compound & symmetry & case & method & remark & result & experimental value \\
\hline
MgCdZn$_2$Se$_3$S & Cm & - & SOGGA & doubtful: it includes the strain energy of another functional's geometry & mixing energy relative to MgCdZn$_2$S$_4$ and MgCdZn$_2$Se$_4$ in the R3m structure -6.549 meV/atom & - \\
Ge$_6$Sn$_3$SiC$_6$ & Pm & - & HSE06 & doubtful: it includes the strain energy of another functional's geometry & mixing energy relative to Ge$_3$Si$_2$C$_3$ and Ge$_3$Sn$_2$C$_3$ in the Fmm2 structure 10.53 meV/atom & - \\
Pt6Ni2Al & C2/m & - & N12 & - & mean density of states in a window of roughly ±0.2 eV centred on E$_F$ 1.212 states/eV per atom; spin polarization near E$_F$ -17.68 %; highest spin magnetic moment among all atomic sites 0.284 μB & - \\
Y$_6$As$_3$TeS$_2$ & C2/m & neutral Te$_\text{As}$ defect (site 1 of 2), 36-atom cell & PBEsol & doubtful: it relaxed to a cell whose proportions differ from the given one's by over 8% & mean density of states in a window of roughly ±0.4 eV centred on E$_F$ 0.344 states/eV per atom & - \\
BaVNiAs$_2$ & I-4m2 & Co$_\text{Ni}$ defect, 1 in 5 & r2SCAN & - & length of lattice vector a 4.007 Å; unit-cell parameter c 13.22 Å; average distance from the dopant site to its 4 nearest neighbors 2.430 Å; per-atom volume change ΔV/V$_0$ -0.036 % & - \\
IrRh$_2$Ni$_2$Al$_5$ & P4/mmm & - & PET-OMat-S (machine-learned potential) & - & G$_{VRH}$ 81.40 GPa; Young's modulus E in the Hill approximation 212.6 GPa; C11 269.1 GPa; C12 123.9 GPa; C13 158.3 GPa; C33 226.2 GPa & - \\
HfZrSSe3 & Cm & sheet, 1 layer & HISS & - & CBM depth below vacuum 4.98 eV & - \\
In$_4$Al$_4$P$_5$Sb$_3$ & Pm & Ge$_\text{P}$ defect (site 4 of 5), 1 in 10 & HSE06 & doubtful: it includes the strain energy of another functional's geometry & ΔE$_{sub}$ 1.50 eV & - \\
MnCo$_5$Ga$_4$ & P4/mmm & - & r2SCAN & doubtful & cell volume per atom 11.7 Å3/atom & - \\
PtS2Cl2 & C2/m & sheet, 1 layer & HSE06+D3 & - & average nearest-neighbor distance 2.214 Å; vertical height h between the lowest and highest atoms 4.404 Å; length of lattice vector a 3.586 Å; b lattice parameter 4.312 Å & - \\
gallium orthovanadate & Cmcm & (110)-oriented surface, 9.2 Å film & r²SCAN+rVV10 & - & CBM depth below vacuum 3.76 eV & - \\
RhSbS & P2$_1$3 & - & r2SCAN & - & length of lattice vector a 6.066 Å & a = 6.027 Å (pyrite type, 298 K, ordered) \\
NbMo$_2$C$_3$ & P-62c & - & r2SCAN & - & cell volume per atom 10.7 Å3/atom & - \\
BaPdCu$_5$P$_2$ & P4/mmm & neutral P$_\text{Pd}$ defect, 36-atom cell, from the pure elements & WC & doubtful: it includes the strain energy of another functional's geometry & formation energy -0.28 eV & - \\
IrPd$_3$ & I4/mmm & (100)-oriented surface, 3.9 Å film & r2SCAN & - & average nearest-neighbor distance 2.585 Å; separation of the film's two opposite outermost atomic planes 2.748 Å; shortest interatomic distance 2.580 Å & - \\
CoAgAl3 & P3m1 & Si substituting for Al (9-fold site), 1 in 27 & r2SCAN & - & mean density of states in a window of roughly ±0.4 eV centred on E$_F$ 0.273 states/eV per atom & - \\
MoNi$_{14}$Ga & P4/mmm & neutral V$_\text{Ni}$ defect (site 2 of 5), 32-atom cell & r2SCAN & - & mean density of states in a window of roughly ±0.4 eV centred on E$_F$ 0.940 states/eV per atom; spin polarization near E$_F$ -56.24 %; total spin magnetic moment of the cell 12.37 μB; highest spin magnetic moment among all atomic sites 0.958 μB & - \\
RaGa2SiSe6 & P1 & neutral H interstitial, 30-atom cell, from the pure elements & r²SCAN+D4 & doubtful: it includes the strain energy of another functional's geometry & formation energy 2.15 eV & - \\
Sn$_2$SSe$_2$Te & C2/m & Sb$_\text{Te}$ defect, 1 in 4 & r2SCAN & - & length of lattice vector a 13.01 Å; b lattice parameter 7.848 Å; unit-cell parameter c 7.750 Å; average distance from the dopant site to its 3 nearest neighbors 2.898 Å; per-atom volume change ΔV/V$_0$ -0.124 % & - \\
Hf$_3$NbN$_4$ & C2/c & - & optB88-vdW & - & mean density of states in a window of roughly ±0.4 eV centred on E$_F$ 0.305 states/eV per atom & - \\
La$_3$Al$_2$Sn$_2$ & Immm & (010)-oriented surface, 9.1 Å film & r2SCAN & - & average nearest-neighbor distance 2.922 Å; separation of the film's two opposite outermost atomic planes 7.083 Å; shortest interatomic distance 2.541 Å & - \\
Ti2V3Si4 & P21/c & - & TM & - & mean density of states in a window of roughly ±0.4 eV centred on E$_F$ 0.525 states/eV per atom & - \\
MgPtIn$_4$ & I4/mcm & (100)-oriented surface, 3.4 Å film & r2SCAN & doubtful: the k-mesh, or the interpolation on it, may be too coarse & WF 4.00 eV & - \\
Al$_3$PAs$_2$ & Imm2 & (010)-oriented surface, 11.9 Å film & WC & - & CBM depth below vacuum 4.27 eV & - \\
PtInF6 & P-1 & neutral H interstitial, 32-atom cell & HSE06 & - & mean density of states in a window of roughly ±0.4 eV centred on E$_F$ 0.116 states/eV per atom & - \\
Y$_3$RhPd$_2$Sn$_3$ & P-62m & - & PBEsol & - & mean density of states in a window of roughly ±0.2 eV centred on E$_F$ 0.443 states/eV per atom & - \\
LaCu$_5$ & F-43m & neutral H$_\text{i}$ defect, 24-atom cell, La-rich & LDA & doubtful: it includes the strain energy of another functional's geometry & formation energy -0.45 eV & - \\
Zr$_4$RhCu$_3$ & R-3m & - & optB88-vdW & - & mean density of states in a window of roughly ±0.4 eV centred on E$_F$ 0.883 states/eV per atom & - \\
Sr$_2$SO$_5$ & C2 & - & MS1 & - & electron effective mass m* 1.44 m0 & - \\
scheelite-type calcium molybdenum oxide & - & - & DD-PBE0 & - & computed maximum gap around the Fermi energy 6.064 eV; computed HOMO-LUMO energy gap ΔE$_{HL}$ 6.064 eV & band gap = 3.87 eV (powder, optical band gap) \\
TiVO$_4$ & P2$_1$/m & (010)-oriented surface, 5.5 Å film & r2SCAN & - & net spin moment 0.17 Bohr magnetons per atom & - \\
IrAu$_2$Zn$_5$ & I4/mmm & (100)-oriented surface, 10.0 Å film & MACE-MPA-0 (machine-learned potential) & doubtful: the cells may differ in a second way, such as a distortion that only some of them made, so their differences needn't come from the stated change & specific surface energy 1.03 J/m^2 & - \\